Computed values

DFT-PBE predicts that trigonal AlGaN2 in No. 156 has a formation energy of -0.96 eV/atom.
DFT-PBE gives Fe4PtNi3 in Cmmm (+2% uniaxial strain along [010], other dimensions held) a magnetic moment of 1.63 μB/atom.
DFT-PBE gives orthorhombic PdCdGa4Bi4 in No. 21 (at 4.5 GPa) a density of states within about 0.2 eV of the Fermi level of 0.443 states/eV per atom.
revPBE gives monoclinic Ti3GeO8 in No. 3 a hole mass (harmonic mean over directions) of 1.780 m_e.
PET-MAD-S 1.6 (machine-learned potential) gives tetragonal SnP a bulk modulus of 65 GPa.
WC predicts that NaNO2 in Imm2 has a calculated smallest direct gap of 2.529 eV. In experiments on it, the optical gap is 3.22 eV (77 K, optical absorption onset).
DFT-PBE gives SrAg4Sb2 in R-3m (on the lattice of SrAg4Bi2) a density of states within about 0.2 eV of the Fermi level of 0.116 states/eV per atom.
PET-OMat-S (machine-learned potential) predicts that In4GaN2As3 in R3m (remark: without LO-TO splitting) has a highest zone-center phonon of 495 cm-1.
PBE+D3(BJ) gives trigonal Zn2Sc2S5 in No. 164 an elastic constant C13 of 23.47 GPa, an elastic constant C33 of 80.05 GPa, an elastic constant C44 of 18.56 GPa and a Poisson's ratio (Hill average) of 0.265.
DFT-PBE gives monoclinic Pb2SSe in No. 11 (+1.2% uniaxial strain along [001]) a hole mass (harmonic mean over directions) of 0.140 m_e, an energy relative to the unstrained cell of 0.616 meV/atom and a uniaxial stress, positive in tension of 0.601 GPa.
DFT-r2SCAN gives rhombohedral Sn2Se3S in No. 166 (remark: doubtful) a hole mass (harmonic mean over directions) of 0.704 m_e.
rigid-ion Morse (force field) gives ilmenite-type ZnGeO3 in R-3 (-2% uniaxial strain along [1-100]) an energy relative to the unstrained cell of 3.986 meV/atom and a uniaxial stress, positive in tension of -6.584 GPa.
DFT-HSE06 gives half-Heusler TiPdSn in No. 216 a calculated smallest direct gap of 1.762 eV.
DFT (LDA) predicts that ZnGeN2 in R3m (+1.6% biaxial strain in the (0001) plane, other dimensions held) (remark: without LO-TO splitting) has a highest zone-center phonon of 762 cm-1. In experiments on unstrained ZnGeN2 (Pna21), the highest zone-centre phonon is 785.9 cm⁻¹ (single crystal, polarized micro-Raman).
MACE-MPA-0 (machine-learned potential) gives NbWAl10 in P312 an elastic constant C44 of 80.01 GPa, a Poisson's ratio (Hill average) of 0.266, a longitudinal speed of sound in a polycrystal of 7.120 km/s, a transverse speed of sound in a polycrystal of 4.022 km/s and an elastic Debye temperature of 535.0 K.
PBE0@PBE gives hexagonal W3MoS8 in No. 187 a calculated band gap of 2.15 eV. When Mo0.25W0.75S2 (alloy, P63/mmc) is measured, the optical gap is 1.9 eV (1 layer, reflectance contrast at room temperature).